DFT results

| Formula | Symmetry | Case | Theory | Remark | Top optical phonon [cm⁻¹] | measured |
|---|---|---|---|---|---|---|
| IrNi3Si8 | P4/mmm | - | GFN1-xTB (tight binding) | without LO-TO splitting | 293 | - |
| CuAl3 | P4/mmm | - | DFT-PBE | without LO-TO splitting | 284 | - |
| SbVC₂ | - | sheet, under an in-plane biaxial strain of +1.2% | DFT-PBE | without LO-TO splitting | 711 | - |
| LiNbO3-type magnesium metasilicate | - | - | DFT-PBEsol | without LO-TO splitting | 831 | MgSiO3 (R-3): highest zone-centre phonon = 802 cm⁻¹ (powder, 293 K, Raman spectroscopy) |
| Hg2Zn5STe6 | R3m | - | SevenNet-0+D3(BJ) (machine-learned potential) | without LO-TO splitting | 271 | - |
| rhombohedral ordered Hg₀.₅Zn₀.₅Te | R3m, rhombohedral | +3% equibiaxial strain in (0001), other strain components zero | rev-vdW-DF2 | without LO-TO splitting | 163 | - |
| CdHgS2 | P3m1 | +2.4% biaxial strain in the (10-10) plane | DFT-PBEsol | without LO-TO splitting | 281 | - |
| hexagonal TaGeC₂ | P6₃mc, hexagonal | lattice parameters set to TaSiC₂ values | DFT (LDA) | without LO-TO splitting | 724 | - |
| orthorhombic Fe₃CoNi₂B₆ | Amm2, orthorhombic | - | MACE-MPA-0 (machine-learned potential) | without LO-TO splitting | 717 | - |
| tetragonal YSi₂TaO₈ | I4̄m2, tetragonal | - | SevenNet-l3i5 (machine-learned potential) | without LO-TO splitting | 1036 | - |
| trigonal In₂NAs | P3m1, trigonal | - | PET-MAD-S 1.6 (machine-learned potential) | without LO-TO splitting | 539 | - |
| tungsten disulfide | - | sheet, uniaxial ΔL/L0 = +1% along the in-plane direction orthogonal to a shortest lattice vector | MACE-MPA-0+D3(BJ) (machine-learned potential) | without LO-TO splitting | 426 | - |
| B2 rubidium chloride | - | ε_[110] = +3.6%, uniaxial | DFT-PBEsol | without LO-TO splitting | 113 | RbCl (Fm-3m): highest zone-centre phonon = 118 cm⁻¹ (film, far-infrared transmission) |
| hexagonal Ta₂NbN₃ | P6̄m2, hexagonal | - | MACE-MPA-0 (machine-learned potential) | without LO-TO splitting | 549 | - |
| zircon-type scandium phosphate | I4₁/amd, tetragonal | +1% equibiaxial strain in (001), other strain components zero | DFT-PBEsol | without LO-TO splitting | 1040 | - |
| rhombohedral RbZn₂BO₃Br₂ | R32, rhombohedral | - | AM05 | without LO-TO splitting | 1267 | - |